| Crystal | Symmetry | Case | Functional | Remark | Ionization potential [eV] | expt. |
|---|---|---|---|---|---|---|
| wurtzite GaSb | P63mc | (10-10) surface, 11.4 Å film | DFT (r2SCAN) | - | 4.7 | GaSb (F-43m): ionisation energy = 4.8 eV (photoemission threshold) |
| ordered W0.5Mo0.5S2 | Pm | free-standing 2D crystal, 2 layers thick | DFT-PBE | doubtful | 5.4 | - |
| MgO3Zn2 (11-20) | P3m1 | 4.9 Å slab | HSEsol | - | 6.7 | - |
| CuPt-ordered In0.5Ga0.5Sb (11-20) | - | 8.9 Å slab | DFT-PBEsol | - | 4.6 | - |
| AsIn3PSb (11-20) | P3m1 | 6.5 Å slab | PBE+D3(BJ) | - | 4.8 | - |
| AlIn2Sb3 (11-20) | P3m1 | 4.5 Å slab | DFT (LDA) | - | 5.1 | - |
| SnGeO4 | I41/a | (001) surface, 10.7 Å film | HSE06@PBE | - | 9.2 | - |
| LiN3Na2O6 (010) | Imm2 | 5.1 Å slab | DFT-PBEsol | - | 5.0 | - |
| Ge3Sn | C2/m | (110) surface, 8.0 Å film, hydrogen-capped | WC | - | 4.7 | - |
| orthorhombic Cl2Pb (010) | - | 6.7 Å slab | DFT (r2SCAN) | - | 7.6 | - |
| AgCl2Li (10-10) | R-3m | 6.5 Å slab | HSE06@PBE | - | 7.0 | - |
| lonsdaleite (C) | P63/mmc | (10-11) facet, d_slab = 6.8 Å, hydrogen termination | WC | - | 3.5 | - |
| ordered Cd0.5Zn0.5Te (11-20) | P3m1 | 4.4 Å slab | PBE+D4 | - | 5.6 | - |
| ordered Sn0.5Ge0.5S0.5Se1.5 | - | free-standing 2D crystal | hybrid DFT (HSE06) | doubtful | 6.3 | - |
| S2Se4Sn3 | P-1 | free-standing 2D crystal, 1L | PBE+D3(BJ) | - | 6.2 | - |
| low-cristobalite GaO4P (110) | - | 9.9 Å slab | DFT-PBEsol | - | 8.1 | - |
| alpha-GeSe | Pnma | sheet, 4 layers | optB86b-vdW | - | 4.7 | GeSe (orthorhombic (GeS-type, Pnma)): ionisation energy = 5.47 eV (photoemission) |
| MgO6Sb2 (100) | P42/mnm | 9.4 Å slab | r2SCAN+D4 | - | 8.6 | - |
| N5Ta3 (001) | Cmcm | 10.2 Å slab | DFT-PBEsol | - | 4.8 | N5Ta3 (orthorhombic, Cmcm): ionisation energy = 6.2 eV (nanostructure, UPS) |
| orthorhombic GeS | Pnma | free-standing 2D crystal, 1L | rev-vdW-DF2 | - | 5.1 | GeS (orthorhombic (GeS-type, Pnma)): ionisation energy = 5.7 eV (photoemission) |
| Ba2LaNbO6 (010) | C2/m | 6.1 Å slab | DFT-PBE | - | 4.6 | - |
| AsIn | - | (110)-oriented slab, ≈11 Å thick, As → P substitution at the outermost As sites | DFT-PBE | - | 5.0 | - |
| GeN2OSi (010) | Cm | 4.5 Å slab | DFT-PBE | - | 6.3 | - |
| Hf2S8SnTi | P2/m | free-standing 2D crystal, 1L | revPBE | - | 6.2 | - |